Simulation summary

* Ge3Si (space group P3m1, No. 156): BEEF-vdW cell volume per atom 23.1 Å3/atom
* LiNaAlGaS4 (space group I-4, No. 82): TM cell volume per atom 21.0 Å3/atom
* BaTeSe2 (space group P4mm, No. 99), -2% biaxial strain in the (001) plane: r²SCAN unit-cell parameter a 5.305 Å, unit cell dimension c 4.384 Å, density ρ 5.692 g/cc, average nearest-neighbor distance ⟨dNN⟩ 2.911 Å, minimum first-shell distance around Se 2.741 Å, maximum distance from Se to its first-shell neighbors 2.741 Å
* HfCrAg (space group P4/nmm, No. 129): MACE-MPA-0 (machine-learned potential) Hill shear modulus 31.55 GPa, polycrystalline Young's modulus (Hill) 86.21 GPa, C11 199.6 GPa, C12 54.17 GPa, C13 80.55 GPa, C33 141.8 GPa
* BaO3 (space group Aea2, No. 41): PBEsol B0 53 GPa
* BaMnRhP2 (space group I-4m2): PBEsol cell volume per atom 18.5 Å3/atom
* CsHF (space group C2/m, No. 12), +1.5% uniaxial strain along [100]: PET-OMAD-S (machine-learned potential) strain energy Es 0.567 meV atom⁻¹, uniaxial tensile stress (negative in compression) 0.514 GPa
* MgTlF3 fluoroperovskite, at 4 GPa: r²SCAN static relative permittivity 13.1
* MgZr3 (space group I4/mmm, No. 139): BEEF-vdW (remark: without LO-TO splitting) highest-frequency Γ mode without LO–TO splitting 264 cm-1
* Rb2ZnCl4 (space group I4/mmm): PBEsol C13 15.38 GPa, C33 42.66 GPa, C44 5.97 GPa, Voigt-Reuss-Hill Poisson ratio ν_VRH 0.311, longitudinal sound velocity vl (polycrystalline) 3.293 km/s, transverse acoustic velocity vT in polycrystalline form 1.724 km/s
* CdZn5S5Se (space group P3m1, No. 156): PET-MAD-S 1.6 (machine-learned potential) cell volume per atom 21.0 Å3/atom
* MnP-type NiSi (space group Pnma), +1.5% biaxial strain in the (001) plane: r²SCAN unit-cell parameter a 5.198 Å, b 3.393 Å, unit cell dimension c 5.477 Å, density ρ 5.966 g/cc, average nearest-neighbor distance ⟨dNN⟩ 2.274 Å, minimum first-shell distance around Si 2.274 Å; vs lab value: NiSi (Pnma): a = 5.18, b = 3.34, c = 5.62 Å (diffraction, on the paper's own axes); unstrained NiSi (B31 (MnP type), Pnma): density 5.86 g/cm³
* CaAs2S3O (space group Cm): PBEsol (remark: doubtful) mean clamped-ion dielectric constant 7.323, n_avg (long-wavelength limit, mean over directions) 2.706
* CsNa2ScP2O8 (space group P-3m1, No. 164): PBEsol enthalpy of formation -2.57 eV per atom
* Cd2HgZn3S6 (space group P3m1, No. 156): PET-OMat-S (machine-learned potential) (remark: without LO-TO splitting) highest-frequency Γ mode without LO–TO splitting 319 cm-1
* α-bismuth telluride, -3% uniaxial strain along [11-20]: HSE06+D3(BJ) cell volume per atom 32.0 Å3/atom; vs lab value: unstrained Bi2Te3 (R-3m): volume 33.87 Å³/atom (diffraction)
* ZnGe2O5 (space group C2/c, No. 15): SevenNet-0 (machine-learned potential) lowest zone-center optical phonon frequency (negative if imaginary) 56.05 cm-1
* In2AlGaTe4 (space group I-42m): r²SCAN lowest zone-center optical phonon frequency (negative if imaginary) -34.47 cm-1
* Al4P3Sb (space group R3m, No. 160): r2SCAN+SOC enthalpy of formation -0.56 eV per atom
* cadmium diarsenide (space group I4122, No. 98): HSE06 calculated minimum direct band gap 1.502 eV
* PdAu2AgIn (space group P3m1): HSE06 (remark: without LO-TO splitting) highest-frequency Γ mode without LO–TO splitting 167 cm-1
* HfMoSn2S8 (space group C2/m, No. 12), at 1 GPa: PET-OMat-S (machine-learned potential) cell volume per atom 23.1 Å3/atom
* ZrTiPd2Si4 (space group P4mm, No. 99): HSE06 enthalpy of formation -0.65 eV per atom
* Ga4Al2N4SbP (space group Cm), +3% biaxial strain in the (100) plane, other dimensions held: LDA density of states within about 0.4 eV of the Fermi energy 0.116 states/eV per atom